Q: What does PBEsol give for anti-CdI2-type dititanium oxide (at 2 gigapascals)?
A: The volume is 12 Å³ per atom.

Task: estimate the PBE result for rhombohedral Ti₂TaWCo₈ (R3m) ((0001) biaxial strain, ε = +1%).
Answer: volume 12 Å³ per atom

Task: estimate the optB88-vdW result for trigonal Co₂NiSi₆ (P3̄m1) (at 2 gigapascals).
Answer: volume 13 Å³ per atom

Task: estimate the PET-OMAD-S (machine-learned potential) result for KNaCl2 (R-3m).
Answer: volume 26 Å³ per atom

Q: What does PBE give for fct iron platinum ((001) biaxial strain, ε = -1%)?
A: The volume is 14 Å³ per atom.
Experiment gives unstrained FePt (P4/mmm) a volume of 13.70 Å³/atom (diffraction).

Task: estimate the WC result for Mg3Se2Te (P3m1).
Answer: volume 29 Å³ per atom

Q: What does LDA give for Sn2Ge5C (R3m)?
A: The volume is 21 Å³ per atom.

Q: What does LDA give for tetragonal GaAl₂SbAs₂ (I4̄m2)?
A: The volume is 24 Å³ per atom.